First-principles data

Sc4InN5 (R-3m) was studied in MACE-MPA-0 (machine-learned potential), where its bulk modulus B equals 183 GPa.
Within MACE-MPA-0 (machine-learned potential), Mg2CdZn3O6 (P31m) is found to have a bulk modulus B of 112 GPa.
WMo2Si6 (C222) was studied in PET-OMAD-S (machine-learned potential), where its bulk modulus B equals 206 GPa.
CsCl-type LiHg was studied in AM05, where its bulk modulus B equals 35 GPa.
Mg2WMoO8 (C2) was studied in PET-OMat-S (machine-learned potential), where its bulk modulus B equals 42 GPa.
Zn2HfGeO6 (R3) was studied in GGA-PBEsol, where its bulk modulus B equals 212 GPa.
aluminum fluoride (R-3m) was studied in GGA-PBEsol, where its bulk modulus B equals 132 GPa. Experiment gives AlF3 (R-3c) a bulk modulus of 53.06 GPa (powder, 295 K, diamond-anvil X-ray diffraction).
Within PET-OMat-S (machine-learned potential), RuCoNiPt2Al5 (Amm2) is found to have a bulk modulus B of 177 GPa.